Simulation summary

Y2O2S [C2/c], on the lattice of Bi2O2S | HSE | calculated E$_{gap}$ 3.15 eV; vs observed: unstrained Y2O2S (P-3m1): band gap = 4.8 eV